Simulation summary

crystal & space group & case & functional & volume [Å^3/atom] & measured \\
\hline
AgSb$_{2}$Au & #65 & under 3 GPa pressure & GGA-PBE & 23 & - \\
AlCrCSi & #160 & under 6 GPa pressure & PET-OMat-S (machine-learned potential) & 11 & - \\
Ta$_{2}$Nb$_{4}$AsP$_{5}$ & #44 & - & PET-MAD-S 1.6+D3(BJ) (machine-learned potential) & 16 & - \\
IrCu$_{2}$Al$_{6}$ & #10 & under 12 GPa pressure & r²SCAN & 15 & - \\
ordered Zr$_{0.5}$Ti$_{0.5}$O & #174 & - & GGA-PBE & 12 & - \\
InCuPtSn & #216 & - & SevenNet-l3i5 (machine-learned potential) & 18 & - \\
LaZn2 & Imma & - & r²SCAN & 22 & volume = 23.00 Å³/atom (diffraction) \\
NiAl$_{2}$O$_{4}$ & #227 & +0.75% [110] uniaxial strain & PET-OMat-S (machine-learned potential) & 10 & - \\